Simulation summary

When Ba3GeS4O (R3m) is calculated with SCAN, the theoretical direct gap E_g,dir is 2.981 eV. Measurements on Ba3GeS4O (orthorhombic antiperovskite-type, Pca21) find a band gap of 3.63 eV (powder, diffuse reflectance spectroscopy).
When boron monoselenide (P-3m1, no. 164) (in the BS lattice) is calculated with mTASK, the theoretical direct gap E_g,dir is 4.629 eV.
When BaVAsO₆ (P312, no. 149) is calculated with r2SCAN, the theoretical direct gap E_g,dir is 1.772 eV.
When Cd₃HgSeTe₃ (R3m, no. 160) is calculated with v2-sregTM, the theoretical direct gap E_g,dir is 0.346 eV.
When MgZnS2 (Pna21) (+1% biaxial strain in the (001) plane, other dimensions held) is calculated with HISS, the theoretical direct gap E_g,dir is 4.448 eV.
We ran r2SCAN on InGaPAs (P3m1, no. 156) and found that its theoretical direct gap E_g,dir is 0.695 eV.
We ran sX-LDA on AgPbBr₃ (Pm, no. 6) and found that its theoretical direct gap E_g,dir is 3.388 eV.
We ran HSE06 on LaAuZnP₂ (P3m1, no. 156) (in the LaAuZnAs₂ lattice) (remark: doubtful) and found that its theoretical direct gap E_g,dir is 0.288 eV.
When silicon(IV) oxide (Ima2, no. 46) is calculated with LDA, the theoretical direct gap E_g,dir is 5.831 eV. Measurements on SiO2 (P42/mnm) find an optical gap of 8.75 eV (single crystal, 290 K, optical absorption threshold).
We ran r2SCAN on dimagnesium titanate (C2/m, no. 12) and found that its theoretical direct gap E_g,dir is 3.113 eV.
When K₂TeSOF₄ (Cm, no. 8) is calculated with DD-RSH-CAM+SOC, the theoretical direct gap E_g,dir is 6.258 eV.
We ran r2SCAN on aluminium monoxycarbide (I-42d, no. 122) ([100] axis strained uniaxially by -2%) and found that its theoretical direct gap E_g,dir is 2.628 eV.
When BeCuP (F-43m, no. 216) is calculated with TASK, the theoretical direct gap E_g,dir is 2.140 eV.
When Be₂SSe (I-42d, no. 122) (P = 10 GPa) is calculated with mTASK, the theoretical direct gap E_g,dir is 4.101 eV.
We ran LDA on Na₂Ag₂TiSe₄ (C222, no. 21) and found that its theoretical direct gap E_g,dir is 1.089 eV.
When GaAl₄Sb₃As₂ (R3m, no. 160) is calculated with HSE06, the theoretical direct gap E_g,dir is 0.599 eV.